r²SCAN+rVV10 run on Ge₂Sn₂TeSSe₂ (Cm), at 0.5 GPa finished: volume = 25.7 Å³ per atom
r2SCAN run on TaV2Si6 (C222), at 7.5 GPa finished: longest distance from Ta to its first shell of neighbours = 2.668 Å, change in volume = -3.627 %
AM05 run on K₂Pd intermetallic (P6/mmm) finished: elastic constant C44 = 1.18 GPa
r2SCAN run on LaVNO (P4/mmm) finished: largest spin moment on one atom = 2.504 μB
SevenNet-l3i5 (machine-learned potential) run on Ba₉Te₂SeC₉ (P6̄2m) finished: bulk modulus = 31 GPa
r2SCAN run on tungsten molybdenum nitride W₃Mo₂N₅ (Cm) finished: volume = 10.2 Å³ per atom
MS2 run on nickel germanide NiGe (P6₃/mmc) finished: volume = 13.5 Å³ per atom [experiment: NiGe (Pnma): volume = 13.40 Å³/atom (diffraction)]
PBEsol run on W₃Pt₂Ni intermetallic (P4/mmm) finished: elastic constant C33 = 491.7 GPa, elastic constant C44 = 196.4 GPa, Poisson's ratio (Hill average) = 0.286, longitudinal speed of sound in a polycrystal = 5.201 km/s, transverse speed of sound in a polycrystal = 2.845 km/s, elastic Debye temperature = 388.6 K
PBEsol run on BaRu2Ge2 (Fddd), at 6 GPa finished: volume = 19.9 Å³ per atom
rev-vdW-DF2 run on HCl (I4mm), at 1.5 GPa finished: shear modulus (Hill average) = 6.17 GPa, Young's modulus (Hill average) = 16.20 GPa, enthalpy relative to the Pnma structure = 40.46 meV/atom, Poisson's ratio (Hill average) = 0.314
r2SCAN run on bismuth tantalum oxide BiTaO₄ (Cmc2₁) finished: lattice constant a = 3.929 Å, lattice constant b = 15.16 Å, lattice constant c = 5.608 Å, density = 9.025 g/cm³, mean distance to the nearest neighbour = 2.018 Å [experiment: BiTaO4 (phase not stated): density = 9.149 g/cm³ (from XRD lattice parameters)]
r2SCAN run on calcium aluminum sulfide CaAl₂S₄ (I4/m) finished: calculated smallest direct gap = 4.134 eV [experiment: CaAl2S4 (Fddd): band gap = 4.63 eV (single crystal, 300 K, optical energy gap)]
HSE06 run on indium selenide In₂Se (Fmm2), at 3 GPa finished: density of states within about 0.2 eV of the Fermi level = 0.254 states/eV per atom, mean Fermi velocity = 10.53 10⁵ m/s
r2SCAN run on niobium molybdenum arsenide Nb₃MoAs₆ (Cm) finished: shortest distance from Nb to its first shell of neighbours = 2.562 Å, longest distance from Nb to its first shell of neighbours = 2.687 Å
SCAN run on hafnium nickel silicide Hf₂Ni₃Si₄ (P3̄m1) finished: reflectance at 589 nm = 49.72 %, refractive index at 589 nm = 3.893, extinction coefficient at 589 nm = 2.651, refractive index at 193 nm = 1.660, extinction coefficient at 193 nm = 2.809
r2SCAN run on HgTe (P3221) finished: volume = 32.8 Å³ per atom [experiment: HgTe (F-43m): volume = 33.50 Å³/atom (diffraction)]
r2SCAN run on Au₄Ag₂Cd₃ intermetallic (C2/m), -2.4% biaxial strain in the (010) plane finished: density of states within about 0.2 eV of the Fermi level = 0.295 states/eV per atom, mean in-plane stress, positive in tension = -2.730 GPa
HSE06 run on lanthanum lutetium antimonide LaLuSb₂ (P4/mmm) (remark: doubtful: it includes the strain energy of another functional's geometry) finished: formation energy = -1.32 eV per atom
rev-vdW-DF2 run on Mg₂NCl (P6̄m2) finished: density of states within about 0.4 eV of the Fermi level = 0.723 states/eV per atom
MACE-MPA-0 (machine-learned potential) run on Sr₂AuO₂I (R3̄m) finished: volume = 25.6 Å³ per atom
r2SCAN run on Ba5Bi4 (Cmce), at 1 GPa finished: lattice constant a = 17.95 Å, lattice constant b = 9.163 Å, lattice constant c = 9.204 Å, density = 6.679 g/cm³, mean distance to the nearest neighbour = 3.427 Å, shortest distance from Bi to its first shell of neighbours = 3.061 Å
SCAN run on zirconium manganese palladium phosphide Zr₄MnPdP₂ (Pm) (remark: doubtful: it includes the strain energy of another functional's geometry) finished: formation energy = -0.98 eV per atom
PBEsol run on silver tantalum oxide AgTaO₃ (C2/m) finished: volume = 13.0 Å³ per atom [experiment: AgTaO3 (R3c): volume = 12.10 Å³/atom (diffraction)]
r2SCAN run on Ta₅VPt₂ intermetallic (P4̄m2), spins alternating (001) planes finished: calculated band gap = 0.00 eV
r²SCAN+D3(BJ) run on C2H6Zn (P21/c), at 4 GPa finished: lowest optical phonon at the zone centre (negative if imaginary) = 71.31 cm⁻¹
PBEsol run on Pd3NiAu2 (P4/mmm), spins alternating (110) planes finished: density of states within about 0.4 eV of the Fermi level = 1.114 states/eV per atom, largest spin moment on one atom = 0.682 μB, energy relative to the ferromagnetic start = 44.39 meV per Ni atom
r2SCAN run on InSiO₃ (P3̄1m), -2% uniaxial strain along [1-100] finished: volume = 13.4 Å³ per atom
r2SCAN run on HfPt6Ag (Cmmm), Cmmm order finished: calculated band gap = 0.00 eV
r2SCAN run on Ni8Li3ZnGe4 (I4/mmm) finished: formation energy = -0.14 eV per atom
HSE06 run on magnesium cadmium zinc selenide Mg₂Cd₂ZnSe₅ (R3m) finished: calculated smallest direct gap = 1.432 eV
r2SCAN run on Ga₂Al₅As₄Bi₃ (R3m), on the lattice of Ga2Al5P4Bi3 finished: elastic constant C33 = 144.1 GPa, elastic constant C44 = 28.86 GPa, Poisson's ratio (Hill average) = 0.302, longitudinal speed of sound in a polycrystal = 4.622 km/s, transverse speed of sound in a polycrystal = 2.462 km/s, elastic Debye temperature = 280.2 K
MS1 run on InAl₅P₂As₄ (P3m1), at 0.5 GPa finished: hole mass (harmonic mean over directions) = 0.290 m_e